- GeIn2S2Te2 (I-4m2): DFT-PBE ΔH_f -0.17 eV per atom
- BaCdC2O6 (R-3m), cell parameters taken from BaMgC2O6: DFT-PBEsol lowest Γ-point phonon frequency excluding acoustic modes (imaginary reported as negative) -101.2 cm-1, average electronic part of the relative permittivity 3.245, polarization-averaged long-wavelength refractive index 1.801, refractive index difference n_e − n_o -0.239
- NdRuO3 (Pm-3m): DFT-PBE magnetization M 0.42 μ_B/atom
- LiScCoH5 (P4/nmm), -3% equibiaxial strain in (001): DFT-HSE06 (remark: doubtful: the step to a band edge, which was taken from another method's bands, may not hold here) computed direct band gap 1.412 eV
- Sb2Se2Te (R-3m), +1% equibiaxial strain in (0001): PBE+D3(BJ) (remark: doubtful: the gap is so narrow that the bands may be crossed or inverted) computed electronic band gap 0.11 eV
- SrMnSb2 (I-4m2), at 8 GPa: PBEsol0 largest local spin magnetic moment μ_spin 4.190 μB [measured: SrMnSb2 (orthorhombic Pnma) at ambient pressure: ordered moment 4 μB (single crystal, for Mn, 80 K, single-crystal neutron diffraction)]
- SnSiO4 (R-3m): PBE0@PBE computed electronic band gap 4.27 eV
- Heusler FeCo2Ge (Fm-3m): DFT-PBE atomic volume 11.8 Å³ per atom
- Mg2AlNbO6 (R3), R3 order with 54% unlike pairs: DFT-PBE relative energy vs. the R3 ordering with 46% heteroatomic pairs 11.13 meV/atom
- NiPdSi2 (P21/m): DFT (LDA) ΔH_f -0.58 eV per atom
- Nb2Ti2CN (Pm): MACE-MPA-0 (machine-learned potential) Voigt–Reuss–Hill shear modulus 89.89 GPa, E_VRH 236.8 GPa, Voigt-Reuss-Hill Poisson ratio ν_VRH 0.317, polycrystalline longitudinal sound velocity 7.235 km/s, v_t (polycrystal) 3.742 km/s, Θ_D (elastic) 526.9 K
- TaVCN (P31m), +1.5% uniaxial strain along [11-20]: DFT-PBEsol density of states within about 0.4 eV of the Fermi energy 0.610 states/eV per atom, E(ε) − E(0) 3.333 meV/atom, σ (uniaxial, tension positive) 7.252 GPa
- C14 ZrCr2 (P63/mmc): BLYP density of states within about 0.4 eV of the Fermi energy 0.980 states/eV per atom
- Sn2CSi5 (Cmm2), uniaxial strain ∥ [010]: -0.75%: DFT-r2SCAN d_max from Sn to its first coordination shell 2.544 angstrom, mean ε_trans 0.168 %
- GeGa2Te4 (I-4m2): DFT-PBE (remark: without LO-TO splitting) highest phonon wavenumber at q = 0 (without LO–TO splitting) 170 cm-1
- Ge2Ga2Te5 (P-3m1), +3% biaxial strain in the (0001) plane, other dimensions held: r²SCAN+rVV10 density of states within about 0.2 eV of the Fermi energy 0.335 states/eV per atom, average in-plane stress (σ_xx + σ_yy)/2 (tensile > 0) 3.019 GPa
- Mg2CdPb (F-43m): DFT-PBE density of states within about 0.2 eV of the Fermi energy 0.405 states/eV per atom
- wurtzite AlP (P63mc), +2% uniaxial strain along [1-100]: DFT-PBE E(ε) − E(0) 3.210 meV/atom, σ (uniaxial, tension positive) 2.476 GPa
- In2GaAlN4 (P3m1), uniaxial strain ∥ [0001]: -2.4%: PBE0@PBE computed direct band gap 2.269 eV
- W2S3Se (Pmm2), uniaxial strain ∥ [001]: -1%: PET-OMAD-S+D3(BJ) (machine-learned potential) (remark: without LO-TO splitting) highest phonon wavenumber at q = 0 (without LO–TO splitting) 432 cm-1
- PbZrO2Se (P4/mmm): DFT-PBEsol directional harmonic mean hole mass ⟨1/m_h*⟩⁻¹ 0.162 m_e, Voigt–Reuss–Hill shear modulus 53.25 GPa, E_VRH 137.7 GPa, c11 298.2 GPa, c12 109.9 GPa
- cubic KCrF3, 4 GPa: DFT-PBEsol computed electronic band gap 0.00 eV
- Ga3AsSb2 (P3m1), uniaxial strain ∥ [1-100]: +2.4%: DFT-PBE density of states within about 0.2 eV of the Fermi energy 0.031 states/eV per atom
- Ni3PdSi4 (Pm), uniaxial strain ∥ [010]: +2.4%: DFT-PBEsol atomic volume 12.6 Å³ per atom